DFT results

Within AM05, iridium trisilicide (P63mc, #186) is found to have a formation enthalpy of 0.00 eV/atom. As measured, Fe2O3 (R-3c) has a = 5.04, c = 13.76 Å (hematite). Within LAK, α-diiron trioxide (R-3c, #167) is found to have a unit-cell edge length a of 5.056 Å and a unit-cell parameter c of 13.909 Å. Within rev-vdW-DF2, zincochromite (zinc chromite) is found to have an isotropic shear modulus of 62.9 GPa, a polycrystalline Young's modulus E of 170 GPa, a Poisson's ratio (polycrystalline average) of 0.348, a C11 of 256 GPa, a C12 of 151 GPa and a C13 of 151 GPa. Experiment gives Co2VGa (Fm-3m) a = 5.783 Å (L2_1 cubic full Heusler, 300 K, powder XRD). full-Heusler Co2VGa was studied in HSEsol, where its unit-cell edge length a equals 5.693 Å. In the lab, NdPO4 (P21/c) shows a static permittivity of 10.3 (ceramic, microwave frequency). NdPO4 (P21/c) was studied in DFT (LDA), where its low-frequency dielectric constant equals 10.7. Within DFT-HSE06, Pb2Nb2O3(SeO3)4 (C2/c, #15) is found to have a formation enthalpy of -1.48 eV/atom. CuAl2-type dimanganese boride was studied in optB86b-vdW, where its μ_spin(Mn) equals 0.95 μB and its μ_spin(B) equals 0.00 μB. Experiment gives HgCl2 (Pnma) a formation enthalpy of -224.3 kJ/mol (298.15 K). Within vdW-DF-cx, HgCl2 (Pnma) is found to have a formation enthalpy of -0.72 eV/atom.